Calculated properties

Compound	Space group	System	Method	Remark	Result	expt.
monoclinic Be₂Zn₂STe₃	Cm	under biaxial strain of +2% in the (001) plane	AM05	-	calculated band gap 1.45 eV	-
SiGe	R3m	+1.6% biaxial strain in the (0001) plane	PBE	without LO-TO splitting	top zone-centre optical mode 434 1/cm	Si0.5Ge0.5 (diamond-type random alloy, Fd-3m): highest zone-centre phonon 490 cm⁻¹ (film, 300 K, Raman scattering)
tetragonal PtHgSeTe	P4/mmm	at the lattice parameters of PtPbSeTe	r2SCAN	-	average DOS within approximately ±0.2 eV of the Fermi level 0.531 states/eV per atom; mean Fermi speed 8.257 10⁵ m/s	-
trigonal Sr₃GeSe	P3m1	-	HSE06@PBE	-	calculated band gap 0.70 eV	-
rhombohedral Mn₂STe	R-3m	-	SCAN	doubtful: it includes the strain energy of another functional's geometry	formation energy -0.59 eV/atom	-
fluorite SiO₂	-	-	rSCAN	-	cell volume per atom 7.7 Å³/atom	SiO2 (P3221): volume 13.03 Å³/atom (diffraction)
AlSbP2F2	P2/m	-	PET-MAD-S 1.6 (machine-learned potential)	without LO-TO splitting	top zone-centre optical mode 492 1/cm	-
trigonal In₂AlP₃	P3m1	-	PBEsol	-	calculated minimum vertical band gap 1.120 eV	-
trigonal Al₆PAs₂Sb₃	P3m1	under biaxial strain of +0.75% in the (0001) plane	PBE0	-	calculated band gap 1.75 eV	-
triclinic Y₂Ga₂AlInN₆	P1	P1 chemical order, 50% hetero-pairs	PBE	-	ρ_calc 5.345 g/cm³; mean NN distance 2.011 Å; lattice parameter a 6.050 Å; cell parameter along the b axis 8.050 Å; c-axis lattice parameter 8.056 Å	-
tetragonal Pb₂HfTiO₆	P4mm	+1% [001] uniaxial strain, lateral dimensions fixed	PBEsol	-	calculated minimum vertical band gap 2.757 eV	-
cubic PtSn	Pm-3m	-	PBEsol	-	average DOS within approximately ±0.2 eV of the Fermi level 0.519 states/eV per atom; mean Fermi speed 7.252 10⁵ m/s; Hill shear modulus 5.13 GPa; Young's modulus (Voigt–Reuss–Hill average) 15.20 GPa; C11 154.3 GPa; C12 137.1 GPa	-